Simulation summary

MnCoNi$_{6}$ (R$\bar{3}$m, #166); LDA (VWN); DOS within ~0.2 eV of E$_{F}$ 1.442 states/eV per atom; spin polarisation of the electronic states near the Fermi level -26.36 %; largest local magnetic moment (spin contribution) 2.900 μB
LiTlZn$_{2}$H$_{6}$ (P4/mmm, #123), at a pressure of 5 GPa; DFT-PBEsol; V/N 9.4 Å3/atom
Pt4Pd2GeSi2 (Immm); MS2 (remark: doubtful: it includes the strain energy of another functional's geometry); heat of formation -0.56 eV atom⁻¹
Pb4SnSe5 (R-3m), -1% biaxial strain in the (0001) plane; PET-OMAD-S (machine-learned potential); V/N 27.8 Å3/atom
niobium disulfide, sheet; GFN1-xTB (tight binding); lowest zone-center optical phonon frequency (negative if imaginary) 187.3 1/cm
SiGe (P6$_{3}$/mmc, #194); SevenNet-l3i5 (machine-learned potential); bulk elastic modulus 76 GPa
Hg₃SSeTe (P3m1); PET-MAD-S 1.6 (machine-learned potential); V/N 30.4 Å3/atom
ScLuF$_{6}$ (P2/m, #10); DFT-PBEsol; bulk elastic modulus 99 GPa
GaAl5P3As3 (Cm); PET-MAD-S 1.6 (machine-learned potential); V/N 21.7 Å3/atom
TaVMo (P3m1, #156); WC+SOC; DOS within ~0.2 eV of E$_{F}$ 1.089 states/eV per atom; Fermi velocity averaged over the Fermi surface 3.711 10⁵ m/s
In$_{3}$GaN$_{3}$As (P3m1, #156), -1% (11$\bar{2}$0) biaxial strain; SevenNet-0 (machine-learned potential) (remark: doubtful: it relaxed to a cell whose proportions differ from the given one's by over 8%); V/N 17.3 Å3/atom
Hg$_{5}$S$_{4}$Se (I$\bar{4}$m2, #119); DFT-PBEsol; V/N 26.1 Å3/atom
β-mercurous molybdate, uniaxial strain ∥ [001]: +0.8%; DFT (LDA); hole effective mass (harmonic mean over directions) 0.792 m₀
InGa3O6 (R3), -1% biaxial strain in the (0001) plane; DFT-PBEsol; electron effective mass m* 0.21 m₀
Li$_{2}$Ta$_{4}$O$_{11}$ (R$\bar{3}$c, #167); DFT-r2SCAN; electron effective mass m* 1.25 m₀
GaNbO4 (P-4m2); DFT-PBEsol; V/N 10.2 Å3/atom; vs measured: GaNbO4 (C2): volume 12.59 Å³/atom (diffraction)
WMoSe4 (C2/m), -3% uniaxial strain along [010]; GFN1-xTB (tight binding) (remark: doubtful); hole effective mass (harmonic mean over directions) 1.255 m₀
Co3NiSi8 (Pmmm); DFT-PBE; DOS within ~0.4 eV of E$_{F}$ 0.277 states/eV per atom
KAg$_{3}$Se$_{2}$ (C2/m, #12); B3LYP; calculated band gap E$_{g}$ 1.17 eV; vs measured: band gap 1.0 eV (powder, UV-vis spectroscopy)
SnSSe (C2/m, #12), uniaxial strain ∥ [010]: -2.25%; HSE06@PBE; calculated min. direct gap 1.690 eV
Ba$_{2}$ScNbO$_{6}$ (Pmm2, #25), +1.2% (010) biaxial strain; DFT-PBE; calculated band gap E$_{g}$ 1.39 eV
InGa3Se2S2 (P3m1), +1% uniaxial strain along [11-20]; PBE+D3(BJ); V/N 24.4 Å3/atom
L12 PtFe$_{3}$; DFT-r2SCAN; DOS within ~0.2 eV of E$_{F}$ 0.959 states/eV per atom; Fermi velocity averaged over the Fermi surface 3.065 10⁵ m/s; spin polarisation of the electronic states near the Fermi level -79.45 %; largest local magnetic moment (spin contribution) 3.051 μB; vs measured: ordered moment 2.7 μB (Cu3Au type, for Fe, 4.2 K, atomically ordered)
WMoS$_{2}$Se$_{2}$ (Cm, #8); GFN1-xTB (tight binding) (remark: doubtful: it relaxed to a cell whose proportions differ from the given one's by over 8%); hole effective mass (harmonic mean over directions) 0.894 m₀